Calculated properties

Compound; Symmetry; Case; Functional; Remark; Result; experiment
ScInS3; Cmc21; -; HSE06+D3; with a line 91% as strong at 273 cm⁻¹; HSE06 frequency of the most intense IR mode 283 cm⁻¹; -
LiYCu2Ge2; P-3m1; -; r2SCAN; -; bulk modulus B 93 GPa; -
Sc3SnN; Pm-3m; -; r2SCAN; -; "transport spin polarisation P_t (negative for minority spin) 0.00 %; ω_p,min over all directions 3.71 eV; maximum directional plasma frequency ω_p,max 3.71 eV; ρλ 14.4 10⁻¹⁶ Ω m²; ρ × λ (best axis) 14.4 10⁻¹⁶ Ω m²; highest ρλ among the transport axes 14.4 10⁻¹⁶ Ω m²"; -
LaI2Br; Cmc21; temperature: 300; Boltzmann equation in r2SCAN+rVV10; -; "direction-averaged lattice contribution to the thermal conductivity at room temperature from Boltzmann transport theory at the r2SCAN level 1.14 W m⁻¹ K⁻¹; lowest directional κ_L at room temperature (r2SCAN+vdW) 0.396 W m⁻¹ K⁻¹; max-to-min anisotropy ratio of the phonon thermal conductivity at room temperature from r²SCAN BTE calculations 4.64; mean relative phonon linewidth at room temperature (dispersion-corrected r2SCAN) 2.9 %; r2SCAN BTE coherent share of κ_lat at room temperature 7.66 %"; -
LaSiBO5; P31; -; HSE06, on the structure from r2SCANh, of the electrons alone, at long wavelengths; -; "HSE06 refractive index 1.772; optical birefringence from the HSE06 hybrid functional 0.017"; -
CdInSbTe; R3m; -; HSEsol; -; "ε_∞ 10.17; frequency of the lowest Γ-point optical mode 32 cm⁻¹; maximum zone-center phonon frequency with LO-TO splitting 196 cm⁻¹"; -
ZnAlSbTe; R3m; -; HSE06; -; "theoretical E_g (direct) 2.00 eV; calculated density 4.86 g cm⁻³; formation energy ΔE_cp relative to the most competing phases 11 meV/atom"; -
Ti2In; I4/mmm; -; r2SCAN; -; V/N 18.6 Å³ per atom; -
Cd4OS3; P-43m; -; HSE06; -; "BTE-calculated a-axis lattice thermal conductivity κ_L at room temperature at the HSE06 level 8.14 W m⁻¹ K⁻¹; κ_lat along the b axis at room temperature from the phonon Boltzmann equation in HSE06 8.14 W m⁻¹ K⁻¹; lattice thermal conductivity along the c axis at room temperature (BTE, HSE06) 8.14 W m⁻¹ K⁻¹; mean free path above which phonons carry half of the heat at room temperature (Boltzmann transport, HSE06) 108.9 nm; κ_L,avg (300 K, isotopically pure, BTE, HSE06) 8.40 W m⁻¹ K⁻¹; fraction of the scattering of heat-carrying phonons arising from four-phonon (4ph) processes in an HSE06 Boltzmann transport calculation at room temperature 23.5 %"; -
ZrSnSe4; P-3m1; temperature: 900, bands: hse06, carriers: electrons, doping: 19; phonons at Γ and the response to a field (r2SCAN); -; "static dielectric constant ε_s (AMSET input) 26.9; effective PO phonon energy ħω_PO 27 meV"; -
SrCaLaBiO6; Pc; -; r2SCAN; -; theoretical E_g (direct) 3.15 eV; -
BaAu3Zn2; Cmcm; -; r2SCAN; -; V/N 21.7 Å³ per atom; -
Zn2Ga2Ti2O9; C2/m; without spin polarization; r2SCAN+U; -; V/N 10.9 Å³ per atom; -
vanadium dioxide(M1); -; without spin polarization; r2SCAN; -; V/N 9.7 Å³ per atom; VO2 (P21/c): volume 9.84 Å³/atom (diffraction)
Nd4B4O11F2; C2/c; -; HSE06; 4f levels left out; "theoretical E_g (direct) 7.01 eV; theoretical E_g^SOC 6.87 eV"; -
MgAl2GeN4; I-42m; element: Mg; an NMR calculation (GIPAW in PBEsol, calibrated on measured shifts); -; mean shift of ²⁵Mg 87.1 ppm; -